Calculated properties

Ag2Ni3 (R-3m) | GGA-PBEsol (remark: doubtful) | near-Fermi-level density of states (DOS, window half-width ≈ 0.2 eV): 1.217 states/eV per atom | largest single-site spin moment (m_max): 0.662 μB
B19 TiPt (Pmma) | r²SCAN | near-Fermi-level density of states (DOS, window half-width ≈ 0.2 eV): 0.871 states/eV per atom | Fermi-surface average of vF: 3.701 10⁵ m/s
BaSrGe2O6 (P4/mmm) | GGA-PBE (remark: doubtful) | near-Fermi-level density of states (DOS, window half-width ≈ 0.2 eV): 0.040 states/eV per atom
vanadium(IV) oxide(R), -1.2% (001) biaxial strain | GGA-PBE | near-Fermi-level density of states (DOS, window half-width ≈ 0.2 eV): 0.514 states/eV per atom | near-EF spin polarization: 98.17 % | largest single-site spin moment (m_max): 0.837 μB | strain energy per atom: 3.903 meV/atom | half-trace of the in-plane stress tensor (compression negative): -5.166 GPa
ZrTi3NbN5 (I4mm) | PW91 | near-Fermi-level density of states (DOS, window half-width ≈ 0.2 eV): 0.407 states/eV per atom
ZrPd4AuZn2 (R-3m), under an applied pressure of 5 GPa | r²SCAN | near-Fermi-level density of states (DOS, window half-width ≈ 0.2 eV): 0.513 states/eV per atom
TiTa2NbC4 (P2/m), under biaxial strain of +1.5% in the (001) plane, other dimensions fixed | GGA-PBE | near-Fermi-level density of states (DOS, window half-width ≈ 0.2 eV): 0.355 states/eV per atom
Cu3AsSe4 (I-42m), +3% uniaxial strain along [100] | r²SCAN | near-Fermi-level density of states (DOS, window half-width ≈ 0.2 eV): 0.265 states/eV per atom | strain energy per atom: 2.760 meV/atom | uniaxial normal stress (compression negative): 1.448 GPa
PtCoGeSi (P4mm) | GGA-PBEsol | near-Fermi-level density of states (DOS, window half-width ≈ 0.2 eV): 0.553 states/eV per atom | Fermi-surface average of vF: 3.330 10⁵ m/s
Ba2ZrTiSe6 (P-3m1), under an applied pressure of 3 GPa | RPBE | near-Fermi-level density of states (DOS, window half-width ≈ 0.2 eV): 0.309 states/eV per atom
Au3Cd (Pm-3m) | r²SCAN | near-Fermi-level density of states (DOS, window half-width ≈ 0.2 eV): 0.298 states/eV per atom
B2NSb (P-3m1) | LDA | near-Fermi-level density of states (DOS, window half-width ≈ 0.2 eV): 0.296 states/eV per atom
PtIrGeSi (Pm), on the lattice of PtNiGeSi | GGA-PBE | near-Fermi-level density of states (DOS, window half-width ≈ 0.2 eV): 0.176 states/eV per atom
Ag2YTe2F (Cmmm) | r²SCAN | near-Fermi-level density of states (DOS, window half-width ≈ 0.2 eV): 0.179 states/eV per atom
Y4PSe3 (Pm-3m), on the lattice of Y4PS3 | r²SCAN (remark: doubtful) | near-Fermi-level density of states (DOS, window half-width ≈ 0.2 eV): 0.343 states/eV per atom
L12-ordered Fe3Pt, under an applied pressure of 3 GPa | PW91 | near-Fermi-level density of states (DOS, window half-width ≈ 0.2 eV): 1.091 states/eV per atom | Fermi-surface average of vF: 2.952 10⁵ m/s | near-EF spin polarization: -55.26 % | largest single-site spin moment (m_max): 2.701 μB; vs observed: Fe3Pt (Pm-3m) at ambient pressure: ordered moment = 2.7 μB (for Fe)
HfZrN2 (P-3m1), keeping the HfMoN2 lattice | AM05 | near-Fermi-level density of states (DOS, window half-width ≈ 0.2 eV): 0.437 states/eV per atom | Fermi-surface average of vF: 4.634 10⁵ m/s
δ′-niobium(III) nitride (P63/mmc), initial structure: P63/mmc | GGA-PBE | near-Fermi-level density of states (DOS, window half-width ≈ 0.2 eV): 0.205 states/eV per atom | Fermi-surface average of vF: 4.497 10⁵ m/s | energy difference ΔE vs. the rock salt (B1) structure: -152.6 meV/atom
Hf4CN3 (C2/m), +1.5% (001) biaxial strain | optB88-vdW | near-Fermi-level density of states (DOS, window half-width ≈ 0.2 eV): 0.275 states/eV per atom
LuAlSn (Imma) | GGA-PBE | near-Fermi-level density of states (DOS, window half-width ≈ 0.2 eV): 0.432 states/eV per atom
tantalum(IV) carbide (TaC) (R3m) | MS2 | near-Fermi-level density of states (DOS, window half-width ≈ 0.2 eV): 0.428 states/eV per atom
hcp elemental ruthenium (P63/mmc) | SCAN (remark: doubtful) | near-Fermi-level density of states (DOS, window half-width ≈ 0.2 eV): 0.744 states/eV per atom
Ti2PtNiSi4 (Pm), +0.5% (010) biaxial strain | GGA-PBE | near-Fermi-level density of states (DOS, window half-width ≈ 0.2 eV): 0.605 states/eV per atom | strain energy per atom: 0.475 meV/atom | half-trace of the in-plane stress tensor (compression negative): 0.985 GPa
Hf3TiN4 (R-3m), +1.6% biaxial strain in the (10-10) plane | GGA-PBEsol | near-Fermi-level density of states (DOS, window half-width ≈ 0.2 eV): 0.320 states/eV per atom | strain energy per atom: 9.453 meV/atom | half-trace of the in-plane stress tensor (compression negative): 8.345 GPa
SrMnPbBi (I4/mmm) | GGA-PBEsol (remark: not the ground state) | near-Fermi-level density of states (DOS, window half-width ≈ 0.2 eV): 0.894 states/eV per atom | near-EF spin polarization: -22.01 % | largest single-site spin moment (m_max): 3.680 μB
RuMo2Al (Fm-3m), keeping the RuCo2Al lattice | GGA-PBEsol | near-Fermi-level density of states (DOS, window half-width ≈ 0.2 eV): 0.940 states/eV per atom | Fermi-surface average of vF: 4.392 10⁵ m/s | direction-averaged Drude plasma frequency: 7.139 eV | (ρλ)_avg over directions: 5.260 10⁻¹⁶ Ω m²
Ti3Co3Ge2Si (P-6), -0.75% (10-10) biaxial strain | GGA-PBEsol | near-Fermi-level density of states (DOS, window half-width ≈ 0.2 eV): 0.782 states/eV per atom | strain energy per atom: 1.918 meV/atom | half-trace of the in-plane stress tensor (compression negative): -2.548 GPa
Ta2NbSi6 (C222), +1.6% biaxial strain in the (001) plane | GGA-PBEsol | near-Fermi-level density of states (DOS, window half-width ≈ 0.2 eV): 0.355 states/eV per atom
PtPdGeSi (Pmc21) | WC | near-Fermi-level density of states (DOS, window half-width ≈ 0.2 eV): 0.257 states/eV per atom
GeNbCSn (Pmm2) | LDA | near-Fermi-level density of states (DOS, window half-width ≈ 0.2 eV): 0.610 states/eV per atom | Fermi-surface average of vF: 4.297 10⁵ m/s
ZrSnSe4, nanosheet, uniaxial strain εxx = -1%, x ∥ shortest lattice vector | GGA-PBEsol | near-Fermi-level density of states (DOS, window half-width ≈ 0.2 eV): 0.191 states/eV per atom | strain energy per atom: 0.559 meV/atom | uniaxial stress as force per unit width (positive for tension): -0.480 N/m
TaNbN2 (P3m1) | r²SCAN | near-Fermi-level density of states (DOS, window half-width ≈ 0.2 eV): 0.227 states/eV per atom | Fermi-surface average of vF: 3.341 10⁵ m/s